Simulation summary

PET-OMAD-S (machine-learned potential) predicts that orthorhombic Au3 Pt1 in Pmm2, no. 25 has a volume per atom of 16.4 A^3/atom. HSE06 gives 15R-carborundum (+1.6% biaxial strain parallel to (11-20)) a volume per atom of 10.6 A^3/atom. Measurements on unstrained SiC (P3m1) find a volume of 10.34 Å³/atom (diffraction). HSE06 gives tetragonal La2 Mg1 O6 Si1 in I4/m, no. 87 (-1.2% biaxial strain parallel to (001)) a volume per atom of 10.8 A^3/atom. rVV10 gives rhombohedral Hf1 O6 Si1 Sn2 in R3, no. 146 (-1% biaxial strain parallel to (0001)) a volume per atom of 15.5 A^3/atom.